Calculated properties

1. trigonal Ag<sub>2</sub>AlCu (#156), at 2.5 GPa: LDA (VWN) density of states within about 0.2 eV of the Fermi level 0.214 states/eV per atom, mean Fermi velocity 9.773 10⁵ m/s
2. hexagonal CoNb (#187): optB88-vdW density of states within about 0.2 eV of the Fermi level 1.332 states/eV per atom, mean Fermi velocity 3.218 10⁵ m/s, spin polarisation near the Fermi level -6.12 %, largest spin moment on one atom 0.528 μB
3. Ti2PtCu (P4/mmm): PBEsol density of states within about 0.2 eV of the Fermi level 1.146 states/eV per atom, mean Fermi velocity 2.803 10⁵ m/s
4. trigonal CN<sub>2</sub>Nb<sub>2</sub>Ta (#156): LDA density of states within about 0.2 eV of the Fermi level 0.409 states/eV per atom
5. orthorhombic ordered TiSi<sub>0.75</sub>Ge<sub>0.25</sub> (#69): SCAN density of states within about 0.2 eV of the Fermi level 0.552 states/eV per atom
6. IrRuSi2 (Pmn21): PBE density of states within about 0.2 eV of the Fermi level 0.319 states/eV per atom
7. rhombohedral GeMgSi (#160): PBEsol density of states within about 0.2 eV of the Fermi level 0.270 states/eV per atom, mean Fermi velocity 7.878 10⁵ m/s
8. monoclinic As<sub>2</sub>CoMnSb<sub>2</sub> (#6), at 4 GPa: r²SCAN density of states within about 0.2 eV of the Fermi level 0.360 states/eV per atom, spin polarisation near the Fermi level -38.10 %, largest spin moment on one atom 2.445 μB
9. monoclinic Ag<sub>3</sub>Ge<sub>2</sub>In<sub>2</sub> (#12): PBE density of states within about 0.2 eV of the Fermi level 0.394 states/eV per atom
10. rhombohedral Co<sub>2</sub>NiRuSi<sub>4</sub> (#166): PBEsol density of states within about 0.2 eV of the Fermi level 0.391 states/eV per atom
11. tetragonal NiRu (#129): PBEsol density of states within about 0.2 eV of the Fermi level 1.367 states/eV per atom, mean Fermi velocity 3.343 10⁵ m/s
12. HfNb2CN2 (P3m1), +1% biaxial strain in the (11-20) plane: PBEsol density of states within about 0.2 eV of the Fermi level 0.421 states/eV per atom, energy relative to the unstrained cell 3.794 meV/atom, mean in-plane stress, positive in tension 5.469 GPa
13. B1 SeZn: PW91 density of states within about 0.2 eV of the Fermi level 0.285 states/eV per atom, mean Fermi velocity 4.823 10⁵ m/s
14. rhombohedral CoPd (#166), -0.5% [0001] uniaxial strain: RPBE density of states within about 0.2 eV of the Fermi level 1.081 states/eV per atom, mean Fermi velocity 3.548 10⁵ m/s, spin polarisation near the Fermi level -75.18 %, largest spin moment on one atom 1.903 μB; vs experiment: unstrained Co0.5Pd0.5 (alloy, Fm-3m): ordered moment = 1.97 μB (for Co, magnetic diffuse neutron scattering)
15. cubic BiGa (#221): LDA density of states within about 0.2 eV of the Fermi level 0.548 states/eV per atom
16. cubic Ni<sub>4</sub>ZnZr (#216), -1.6% [001] uniaxial strain: PBEsol density of states within about 0.2 eV of the Fermi level 0.613 states/eV per atom, energy relative to the unstrained cell 1.844 meV/atom, uniaxial stress, positive in tension -2.651 GPa
17. tetragonal ordered CdS<sub>0.25</sub>Se<sub>0.75</sub> (#123): PBEsol density of states within about 0.2 eV of the Fermi level 0.238 states/eV per atom
18. Mo2Ir (Fm-3m): PBEsol density of states within about 0.2 eV of the Fermi level 0.971 states/eV per atom, mean Fermi velocity 3.819 10⁵ m/s
19. hexagonal NbO<sub>4</sub>W (#187): r2SCAN+D3(BJ)-ATM density of states within about 0.2 eV of the Fermi level 0.412 states/eV per atom
20. hexagonal SSb (#194): PBEsol density of states within about 0.2 eV of the Fermi level 0.426 states/eV per atom, mean Fermi velocity 9.030 10⁵ m/s
21. tetragonal Al<sub>2</sub>Ni (#139): PBEsol density of states within about 0.2 eV of the Fermi level 0.269 states/eV per atom, mean Fermi velocity 7.697 10⁵ m/s
22. cubic LiZn (#221): PBEsol density of states within about 0.2 eV of the Fermi level 0.305 states/eV per atom, mean Fermi velocity 11.08 10⁵ m/s, shear modulus (Hill average) 20.53 GPa, Young's modulus (Hill average) 52.54 GPa, Poisson's ratio (Hill average) 0.279, elastic constant C11 45.73 GPa
23. rhombohedral ordered Cd<sub>0.5</sub>Zn<sub>0.5</sub>WO<sub>3</sub> (#146): PBEsol density of states within about 0.2 eV of the Fermi level 0.448 states/eV per atom
24. monoclinic NiPdPt<sub>2</sub>Si<sub>4</sub> (#6), at 20 GPa: r²SCAN density of states within about 0.2 eV of the Fermi level 0.245 states/eV per atom
25. rhombohedral BInSb<sub>2</sub> (#160): PBEsol density of states within about 0.2 eV of the Fermi level 0.229 states/eV per atom
26. cubic CNi<sub>3</sub>Zn (#221): LDA density of states within about 0.2 eV of the Fermi level 0.794 states/eV per atom
27. HfSe<sub>2</sub>SnTe<sub>2</sub>, two-dimensional structure, constrained to the HfTiSe<sub>2</sub>Te<sub>2</sub> lattice: r2SCAN+rVV10 density of states within about 0.2 eV of the Fermi level 0.245 states/eV per atom
28. HfTaMoSi6 (P2), +3.6% biaxial strain in the (100) plane: PBEsol density of states within about 0.2 eV of the Fermi level 0.327 states/eV per atom, energy relative to the unstrained cell 48.58 meV/atom, mean in-plane stress, positive in tension 13.84 GPa
29. orthorhombic ordered Na<sub>0.5</sub>Li<sub>0.5</sub>CoO<sub>2</sub> (#25), -0.8% [001] uniaxial strain: PBE (remark: doubtful) density of states within about 0.2 eV of the Fermi level 0.404 states/eV per atom
30. monoclinic Cu<sub>7</sub>Ni (#12), (001) in-plane biaxial strain of +2.4%: LDA density of states within about 0.2 eV of the Fermi level 0.353 states/eV per atom, energy relative to the unstrained cell 13.68 meV/atom, mean in-plane stress, positive in tension 7.980 GPa
31. PdZnAl6 (Pmmm), -3% uniaxial strain along [100]: PBEsol density of states within about 0.2 eV of the Fermi level 0.324 states/eV per atom, energy relative to the unstrained cell 3.533 meV/atom, uniaxial stress, positive in tension -3.344 GPa
32. monoclinic CoNi<sub>2</sub>PtSi<sub>4</sub> (#6), +0.8% [100] uniaxial strain: optB88-vdW density of states within about 0.2 eV of the Fermi level 0.282 states/eV per atom